Simulation summary

1. PdTa$_2$S$_5$Se (space group No. 8), two-dimensional (2D) nanosheet, 2 layers: LDA (remark: doubtful) WF 5.6 eV
2. Sc$_2$In, slab cut parallel to the (10-10) plane, about 9 Å thick, with Hf for the outermost Sc: PBEsol WF 4.0 eV
3. LiMg$_2$Ga(110) surface (space group No. 225), 4.6 Å film: PBEsol WF 3.3 eV
4. CoCuAl(110) surface (space group No. 216), 7.7 Å film: PBE WF 4.2 eV
5. YAuGe(11-20) surface (space group No. 186), 4.5 Å film: PBE WF 4.1 eV
6. CSi$_3$(11-20) surface (space group No. 156), 10.1 Å film: PBE WF 4.6 eV
7. NiAg3 (space group Pm-3m), (111) surface, 4.5 Å film: PBEsol WF 4.8 eV
8. Co2Pd (space group P-3m1), (11-20) surface, 5.3 Å film: PBE WF 4.4 eV
9. MoGeSi(100) surface (space group No. 31), 5.1 Å film: LDA WF 4.6 eV
10. TiTaAl$_4$(100) surface (space group No. 10), 6.0 Å film: r²SCAN WF 4.2 eV
11. PtCu4, (001) film, about 13 Å thick ({110} on the underlying cubic axes), with Ni for the outermost Cu: WC WF 4.0 eV
12. Mn$_2$CoNiP$_2$(010) surface (space group No. 11), 5.1 Å film: revPBE WF 4.3 eV
13. NiS(001) surface (space group No. 225), 9.3 Å film: PBE WF 5.0 eV
14. VNiP(110) surface (space group No. 216), 7.6 Å film: PBEsol WF 4.6 eV
15. YZrPt$_2$(010) surface (space group No. 38), 5.3 Å film: PW91 WF 3.3 eV
16. AuAg, slab cut parallel to the (11-20) plane, about 9 Å thick ({110} on the underlying cubic axes), with Mg for the outermost Ag: PBEsol WF 4.0 eV
17. CoNiSi4 (space group R-3m), (11-20) surface, 3.8 Å film: PBEsol WF 4.7 eV
18. LuBa$_2$Cu$_3$O$_6$(101) surface (space group No. 123), 3.6 Å film: r2SCAN+D4 WF 3.9 eV
19. SnBi(001) surface (space group No. 64), 13.0 Å film: r²SCAN WF 4.1 eV
20. tetragonal MoO$_2$(100) surface, 4.7 Å film: LDA (remark: doubtful) WF 4.7 eV; vs expt.: MoO2 (monoclinic distorted rutile, P21/c): work function = 5.15 eV (VLEED)
21. HfTa(11-20) surface (space group No. 166), 10.6 Å film: r²SCAN WF 3.4 eV
22. Fe$_2$PtNi$_9$(0001) surface (space group No. 164), 6.2 Å film: r²SCAN WF 5.0 eV
23. MoSi2, (001) film, about 8 Å thick, with Al for the outermost Si: LDA WF 3.5 eV
24. HfZr$_2$N$_3$(10-10) surface (space group No. 164), 8.3 Å film: LDA WF 4.0 eV
25. CaGeSi(11-20) surface (space group No. 160), 7.8 Å film: PBE WF 3.2 eV
26. Ti$_2$MoSi$_6$(001) surface (space group No. 21), 6.5 Å film: PBEsol WF 3.7 eV
27. ordered TiCl$_{1.5}$Br$_{1.5}$, Pb$_{\mathrm{Ti}}$ defect in a sheet, 1 in 8: RPBE (remark: doubtful) WF 5.0 eV
28. TiNiGeV(100) surface (space group No. 31), 4.2 Å film: PBEsol WF 4.6 eV
29. Sb2Te3, neutral Sb vacancy in a sheet, 35-atom cell: WC (remark: doubtful) WF 5.1 eV
30. eta-AuSn$_4$(001) surface (space group No. 68), 9.8 Å film: r²SCAN WF 4.4 eV
31. Pb2SSe (space group R-3m), (11-20) surface, 6.4 Å film: HSE06 (remark: doubtful: the step to a band edge, which was taken from another method's bands, may not hold here) WF 4.4 eV
32. GeSb$_2$SeTe$_3$, Sn$_{\mathrm{Sb}}$ defect (next to 6 Te) in a sheet, 25% Sn: PBE+D2 (remark: doubtful) WF 4.5 eV